Calculated properties

Crystal & Symmetry & System & Functional & Volume [Å³ per atom] & observed \\
\hline
thallium antimony sulfide & No. 15 & - & r2SCAN+rVV10 & 27.2 & TlSbS2 (P-1): volume = 26.66 Å³/atom (diffraction) \\
Li2MnTeSe & No. 24 & - & r²SCAN & 24.2 & - \\
Be2GaPTe2 & No. 44 & ISPIN = 1 & r²SCAN & 21.8 & - \\
PbReO3 & Fd-3m & - & r²SCAN & 14.1 & - \\
CaNiRh2B2 & No. 65 & - & r²SCAN & 12.3 & - \\
vacancy-ordered double perovskite potassium hexachlorotitanate & - & - & r2SCAN+rVV10 & 25.2 & volume = 26.08 Å³/atom (diffraction) \\
GdClF & No. 160 & - & r2SCAN+rVV10 & 20.4 & - \\
UZr3N4 & No. 166 & - & r²SCAN & 12.7 & - \\
spinel Yb2MnSe4 & - & - & r²SCAN & 26.9 & - \\
PtSBr & No. 12 & - & r2SCAN+rVV10 & 23.2 & - \\
Fr2TeAt6 & No. 225 & - & r2SCAN+rVV10 & 48.0 & - \\
silver(II) fluoride & No. 33 & - & r²SCAN & 14.1 & AgF2 (Pbca): volume = 13.59 Å³/atom (diffraction) \\
NpTc2Al & No. 225 & - & r²SCAN & 16.4 & - \\
K2Au7As4 & No. 5 & - & r²SCAN & 26.6 & - \\
Na3Au2O4F & No. 12 & - & r²SCAN & 13.0 & - \\
LuSc2Pt4In & No. 166 & - & r²SCAN & 18.2 & - \\
NaAgGa2O4 & No. 82 & - & r2SCANh & 13.2 & - \\
Ge2Si7Cl & No. 166 & - & r2SCAN+rVV10 & 21.5 & - \\
RuOF2 & No. 36 & - & r2SCAN+rVV10 & 11.7 & - \\
Cs2HgCdF6 & No. 225 & - & r²SCAN & 18.6 & - \\
CdMnO2 & No. 123 & - & r2SCAN+U & 12.2 & - \\
Nb3Sb2Te5 & I-43m & - & r²SCAN & 24.2 & - \\
Gd2Mg8Bi7 & No. 166 & - & PBE & 29.7 & - \\
C14 FeBe2 & P63/mmc & no spin & r²SCAN & 8.1 & FeBe2 (P63/mmc): volume = 8.84 Å³/atom (diffraction) \\